## V4MoSc (space group #216), on the lattice of ScMoCr4
OFR2 results
theoretical band gap: 0.00 eV

## La2Ir2Pd (space group C2/m)
PBEsol+DMFT results
theoretical band gap: 0.00 eV

## Sc3K3SeS2Te3 (space group #8)
HSE results
theoretical band gap: 1.61 eV

## Sc2Se (space group P63mc), on the lattice of Sc2S
HSE results
theoretical band gap: 0.00 eV

## Cu2Sr2SSeF2 (space group #99)
PBEsol0+SOC results
theoretical band gap: 3.23 eV

## NiRh2MgC (space group #123)
HSE results
theoretical band gap: 0.00 eV

## alpha-beryllium monoxide, +5.4% shear strain between [11-20] and [0001]
DD-RSH-CAM results
theoretical band gap: 11.53 eV
observed: unstrained BeO (wurtzite, P63mc): band gap = 10.6 eV

## Ga2STe2 (space group #44), at 6 GPa
HSE results
theoretical band gap: 1.65 eV